Simulation summary

compound; symmetry; system; functional; theoretical band-gap energy [eV]; experimental value
Mg6Se5S; P-62m; -; DD-PBE0; 3.69; -
SrZrAs2O8; C2/m; at 8 GPa; WC; 3.41; -
ScCuS2; P-42_1m, no. 113; -; RS-DDH; 1.64; ScCuS2 (P3m1): band gap = 2.05 eV (powder, diffuse reflection spectroscopy)
CsRb3I8; Cm; -; LDA; 1.15; -
Cd4Zn2SeS3Te2; C2, no. 5; (001) in-plane biaxial strain of -1.5%; HSE06; 1.53; -
double perovskite Sr2AlTaO6; Fm-3m; -; WC; 3.62; -
KPtO6I; P312; +1.5% biaxial strain in the (11-20) plane; r2SCAN; 2.55; -
Y2ZnPt3; R-3m, no. 166; same cell size and shape as Y2ZnNi3; HSE06; 0.00; -
TiO; P-62m; -; AM05; 0.00; -
ordered GaP0.75Sb0.25; I-42m, no. 121; same cell size and shape as In4P3Sb; LDA; 0.00; -
InGeTe2; R-3m, no. 166; under biaxial strain of +3% in the (0001) plane, other dimensions fixed; HSE06; 0.00; -
infinite-layer SrCuO2; -; +1.5% strain applied along the [100] axis; HSE06; 0.00; unstrained SrCuO2 (phase not stated): optical gap = 1.8 eV